| Crystal | Symmetry | Case | Theory | Result | experimental value |
|---|---|---|---|---|---|
| AcAs2Cu | Imm2 | - | r2SCAN+rVV10 | shear modulus μ 47 GPa; modulus of elasticity 117 GPa | - |
| As3Ca3La | R3c | - | r2SCAN+rVV10 | mass per unit volume 4.39 g/cc; decomposition energy (negative if stable) 5 meV/atom; E_coh 4.38 eV/atom | - |
| BaO6SrTi2 | I4mm | - | DFT (r2SCAN) | average volume per atom 12.5 Å3/atom | - |
| As2Co2Tl | I4/mmm | - | DFT-PBEsol | mass per unit volume 8.57 g/cc; decomposition energy (negative if stable) 128 meV/atom; D(EF) 0.51 per eV per atom | - |
| NiP | Cmcm | - | DFT (r2SCAN) | average volume per atom 13.2 Å3/atom | NiP (Pbca): volume = 12.72 Å³/atom (diffraction) |
| Cd6ClHS7Zn | Pmn2_1 | - | hybrid DFT (HSE06) | calculated lowest direct bandgap 2.44 eV; calculated Eg^SOC 2.43 eV | - |
| AcRaS2 | R-3m | - | DFT (r2SCAN) | shear modulus μ 31 GPa; modulus of elasticity 78 GPa | - |
| Ga3Pt2 | P-3m1 | face: (0 0 1) | a learned potential, on slabs that it relaxed and DFT didn't | weighted surface energy ⟨γ⟩ from the Wulff construction (slabs optimised with an ML potential, not with DFT) 1.31 J/m²; surface area share of the dominant form in the equilibrium morphology (slabs relaxed by ML potential, not DFT) 61 %; equilibrium crystal shape (ECS) flatness (slabs relaxed by ML potential, not DFT) 1; Wulff shape elongation (MLIP-relaxed slabs, no DFT relaxation) 1.07; Wulff shape sphericity (MLIP-relaxed slabs, no DFT relaxation) 0.91; {001} contribution to the surface area of the equilibrium crystal shape (ECS), from slabs optimized with an ML potential rather than DFT 6 % | - |
| O2Ti-II | Pbcn | - | r2SCAN+U | shear modulus μ 98 GPa; modulus of elasticity 258 GPa | O2Ti (phase not stated): Young's modulus = 290 GPa (ceramic); O2Ti (tetragonal): shear modulus = 113 GPa (293 K, polycrystal average from single-crystal data) |
| Cu2HO3SSeY2 (0001) | R-3m | - | r2SCAN+rVV10 | work function Φ 1.37 eV | - |
| OTi3 (11-20) | P6_222 | - | DFT (r2SCAN) | work function Φ 4.23 eV | - |
| B2Cu2S3Se (11-1) | C2 | - | r2SCAN+rVV10 | electron affinity (semilocal DFT) 3.44 eV; VBM depth below vacuum (semi-local functional) 5.19 eV | - |
| B2Ni3Pd (010) | Fmm2 | no spin | DFT (r2SCAN) | surface formation energy 2.04 J/m² | - |
| ZnMoO4 | Cmcm | - | DFT (r2SCAN) | shear modulus μ 38 GPa; modulus of elasticity 96 GPa | - |
| Sr7V4O17 | R-3m | - | r2SCAN+rVV10 | mass per unit volume 4.11 g/cc; decomposition energy (negative if stable) 89 meV/atom; E_coh 5.98 eV/atom | - |
| AcBr2F5Pb2 | C2/m | - | r2SCAN+rVV10 | mass per unit volume 7.99 g/cc; decomposition energy (negative if stable) 38 meV/atom; E_coh 4.69 eV/atom | - |
| Cr3O12Tl2 | C2/c | - | r2SCAN+U | bulk modulus B 62 GPa | - |
| Cl8In2V3 | P6_3mc | - | r2SCAN+rVV10 | bulk modulus B 14 GPa | - |
| PtRhSb2 | P-3m1 | - | DFT (r2SCAN) | average volume per atom 19.9 Å3/atom | - |
| AgHfIrS4 | Imma | - | DD-r2SCANH with spin-orbit coupling | calculated electronic band gap 1.32 eV | - |
| Al4C15Si12 | I-43m | - | hybrid DFT (HSE06) | calculated electronic band gap 0.74 eV | - |
| S4SiTh | I-42d | - | DFT (r2SCAN) | mass per unit volume 4.47 g/cc; decomposition energy (negative if stable) 36 meV/atom; E_coh 5.24 eV/atom | - |
| CsFeIrSc4Te2 (001) | P4/mmm | no spin | DFT (r2SCAN) | work function Φ 1.16 eV | - |
| Pd2PtB | Pnma | - | DFT (r2SCAN) | shear modulus μ 56 GPa; modulus of elasticity 155 GPa | - |